{"compound": "VGa4O8", "space_group": "C2/m", "method": "BLYP", "largest atomic spin magnetic moment [μB]": 0.978}
{"compound": "Ga4AgCa", "space_group": "C2/m", "method": "TM", "remark": "doubtful: it includes the strain energy of another functional's geometry", "ΔHf [eV atom⁻¹]": -0.25}
{"compound": "Pt5Rh2Mo2", "space_group": "C2/m", "system": "(001) surface, 15.6 Å film", "method": "r2SCAN meta-GGA", "electron work function [eV]": 5.02}
{"compound": "Y3Mn2Ge7", "space_group": "P2/m", "system": "neutral Mn vacancy, 24-atom cell", "method": "DFT (PBEsol)", "electronic density of states near the Fermi level (within about 0.4 eV) [states/eV per atom]": 0.636, "spin polarization ratio near the Fermi energy [%]": 2.78, "total spin magnetic moment of the cell [μB]": 0.936, "largest atomic spin magnetic moment [μB]": 1.632}
{"compound": "Sc4C3", "space_group": "I-43d", "system": "antimony incorporated on the carbon sublattice, 1 in 12", "method": "MACE-MPA-0 (machine-learned potential)", "substitution energy [eV]": 1.38}
{"compound": "Nb3TiC2Sn2", "space_group": "P3m1", "system": "arsenic incorporated on the tin sublattice (next to 6 Nb and 6 Sn), 1 in 8", "method": "rev-vdW-DF2", "remark": "doubtful: it includes the strain energy of another functional's geometry", "substitution energy [eV]": -0.43}
{"compound": "Ca3YAu4", "space_group": "Im-3m", "system": "Mg substituting for Ca, 1 in 12", "method": "HSE06 hybrid DFT", "substitution energy [eV]": 0.50}
{"compound": "Ru3PtPd2Si3", "space_group": "Pm", "system": "Zn substituting for Pt, 1 in 4", "method": "r2SCAN meta-GGA", "electronic density of states near the Fermi level (within about 0.4 eV) [states/eV per atom]": 0.655}
{"compound": "AgSe2NbO7", "space_group": "Cmcm", "system": "tellurium incorporated on the selenium sublattice, 1 in 8", "method": "HSE06+D3(BJ)", "theoretical widest band gap in the vicinity of the Fermi level [eV]": 2.894, "theoretical highest occupied to lowest unoccupied eigenvalue gap [eV]": 2.894, "experiment": "undoped AgSe2NbO7 (Cmcm): band gap = 3.12 eV (powder, 295 K, diffuse reflectance)"}
{"compound": "PdPt6Ca3B2", "space_group": "C2/m", "system": "copper incorporated on the platinum sublattice, 1 in 18", "method": "r2SCAN+rVV10+SOC", "remark": "doubtful: it includes the strain energy of another functional's geometry", "substitution energy [eV]": 1.03}
{"compound": "CdPbBr2I2", "space_group": "C2/m", "system": "two-dimensional structure, 3 layers", "method": "r2SCAN+D3(BJ)", "theoretical Eg^dir [eV]": 3.186}
{"compound": "IrBa4O6", "space_group": "R-3c", "system": "cesium incorporated on the barium sublattice (8-fold site), 1 in 16", "method": "DFT (PBEsol)", "total spin magnetic moment of the cell [μB]": 4.997, "largest atomic spin magnetic moment [μB]": 0.585}
{"compound": "Na2Li2SrP2", "space_group": "R-3m", "system": "neutral P vacancy, 49-atom cell", "method": "DD-r2SCANH", "remark": "doubtful", "total spin magnetic moment of the cell [μB]": 1}
{"compound": "In3AlPSb3", "space_group": "Pmm2", "system": "neutral Sb-on-In antisite (site 3 of 3), 32-atom cell, from the pure elements", "method": "MACE-MPA-0+D3(BJ) (machine-learned potential)", "energy of formation [eV]": 1.08}
{"compound": "Hg2Zn2Se3Te", "space_group": "P-4m2", "system": "Mg substituting for Zn, 1 in 8", "method": "DFT (PBEsol)", "theoretical highest occupied to lowest unoccupied eigenvalue gap [eV]": 0.000}
{"compound": "HgBi2", "space_group": "P-3m1", "system": "(10-10) surface, 15.6 Å film", "method": "HISS+SOC", "electron work function [eV]": 4.15}
{"compound": "LiNaTe", "space_group": "Pnma", "system": "(010) surface, 6.8 Å film", "method": "DFT-LDA", "theoretical bandgap energy [eV]": 1.98}
{"compound": "ordered Mg0.5Zn0.5Se0.75Te0.25", "space_group": "Cm", "system": "antimony incorporated on the selenium sublattice (next to 1 Mg and 3 Zn), 1 in 12", "method": "r2SCAN meta-GGA", "theoretical widest band gap in the vicinity of the Fermi level [eV]": 1.481, "theoretical highest occupied to lowest unoccupied eigenvalue gap [eV]": 0.480}
{"compound": "SnVS3Se", "space_group": "Ima2", "system": "chlorine incorporated on the selenium sublattice, 25% Cl", "method": "DFT-LDA", "electronic density of states near the Fermi level (within about 0.4 eV) [states/eV per atom]": 0.585, "spin polarization ratio near the Fermi energy [%]": 41.90, "total spin magnetic moment of the cell [μB]": 3.789, "largest atomic spin magnetic moment [μB]": 1.012}
{"compound": "ordered Al1.5Ga2.5C3", "space_group": "Pm", "method": "r2SCAN meta-GGA", "remark": "doubtful: two programs disagree under PBEsol", "onset energy of strong light absorption (abs. coeff. 10/μm) [eV]": 3.062}
{"compound": "BaZrWN4", "space_group": "P21/m", "method": "HSE06 hybrid DFT", "shortest interatomic distance d_min [angstrom]": 1.782}
{"compound": "InGaAsSb", "space_group": "Pmn21", "system": "Al substituting for Ga, 1 in 8", "method": "DFT (PBEsol)", "substitution energy [eV]": -0.19}
{"compound": "TaMn2S6", "system": "Se substituting for S (next to 2 Mn and 1 Ta) in a sheet, 1 in 18", "method": "AM05", "electronic density of states near the Fermi level (within about 0.4 eV) [states/eV per atom]": 0.411, "spin polarization ratio near the Fermi energy [%]": -46.75, "total spin magnetic moment of the cell [μB]": 14.62, "largest atomic spin magnetic moment [μB]": 2.491}
{"compound": "Ca3ZnMnO6", "space_group": "R-3c", "method": "AM05", "remark": "not the ground state", "largest atomic spin magnetic moment [μB]": 2.385, "experiment": "ordered moment = 2.36 μB (for Mn, at 5 K, by neutron diffraction, on a powder)"}
{"compound": "Mo2CrCN2", "space_group": "P-6m2", "method": "r2SCAN+rVV10", "electronic density of states near the Fermi level (within about 0.4 eV) [states/eV per atom]": 0.582}
{"compound": "In8N5As3", "space_group": "P3m1", "system": "neutral missing indium atom (site 4 of 8), 48-atom cell, from the pure elements", "method": "r2SCAN meta-GGA", "energy of formation [eV]": -0.04}
{"compound": "V15Co", "space_group": "Cmmm", "system": "neutral V vacancy (site 3 of 7), 32-atom cell", "method": "DFT (PBEsol)", "electronic density of states near the Fermi level (within about 0.4 eV) [states/eV per atom]": 1.366}
{"compound": "Fr2RbNbTe4", "space_group": "I-42m", "system": "neutral Rb-on-Fr antisite, 32-atom cell, from the pure elements", "method": "PET-MAD-S 1.6 (machine-learned potential)", "energy of formation [eV]": -0.10}
{"compound": "PtSSe", "space_group": "Cm", "system": "sheet, 1 layer", "method": "HSE06+D3", "remark": "doubtful", "E_vac − E_VBM [eV]": 6.94}
{"compound": "VPtGa", "space_group": "I4mm", "system": "neutral Pt-on-Ga antisite, 27-atom cell, from the pure elements", "method": "DFT (PBEsol)", "energy of formation [eV]": -0.52}
{"compound": "ZrSeTe", "system": "iodine incorporated on the selenium sublattice in a sheet, 1 in 12", "method": "r2SCAN meta-GGA", "remark": "doubtful", "substitution energy [eV]": 0.47}
{"compound": "Pd4Sc5Si6", "space_group": "C2/m", "system": "tungsten incorporated on the scandium sublattice (12-fold site), 1 in 10", "method": "r2SCAN+D3(BJ)", "substitution energy [eV]": 3.07}